Within HSE, the (110) surface of zinc-blende CdSe (F-43m) (10.9 Å film) is found to have a computed band gap of 2.09 eV. Experimentally, bulk CdSe (sphalerite, F-43m) has a band gap of 1.7 eV (300 K, direct).
Within GGA-PBE, the (11-20) surface of trigonal MgZnO2 (magnesium zinc oxide) (#156) (4.9 Å film) is found to have a computed band gap of 2.25 eV. In the lab, Mg0.5Zn0.5O (alloy) shows a band gap of 4.5 eV (film).
Within HSE06@PBE, the (11-20) surface of trigonal InAlPAs (#156) (4.1 Å film) is found to have a computed band gap of 2.66 eV.
The (010) surface of PbSiGe2 (Pmn21) (8.5 Å film) was studied in r2SCAN+SOC, where its computed band gap equals 0.00 eV.
trigonal ScGe2SbSe5 (#156) was studied in HSEsol, where its computed band gap equals 0.84 eV.
Within PBE0, rhombohedral LuScGaAlO6 (#146) is found to have a computed band gap of 6.71 eV.
Within HSE06@PBE, a sheet of Sn6MgZnO8 (tin magnesium zinc oxide) is found to have a computed band gap of 3.55 eV.
The (0 1 0) surface of cerussite (PbCO3) (#62) (7.7 Å film) was studied in HSE06@PBE, where its computed band gap equals 5.13 eV. When bulk PbCO3 (Pnma) is measured, the band gap is 4.4 eV.
The (11-20) surface of trigonal SbPbAsO6 (#149) (5.2 Å film) was studied in HSE06@PBE, where its computed band gap equals 4.69 eV.
rhombohedral GaAlO3 (gallium aluminum oxide) (#148) was studied in revPBE, where its computed band gap equals 4.16 eV. In experiments on GaAlO3 (alloy, R-3c), the band gap is 6.45 eV (film, XPS energy-loss onset).
The (0 1 0) surface of monoclinic GaAl2As2Sb (#8) (8.4 Å film) was studied in GGA-PBE, where its computed band gap equals 1.03 eV.
Within HSE06@PBE, a sheet of monoclinic Hf3S5Se (#8) (1 layer) is found to have a computed band gap of 1.84 eV. Experimentally, bulk Hf3S5Se (alloy, P-3m1) has a band gap of 1.73 eV (300 K, optical absorption edge).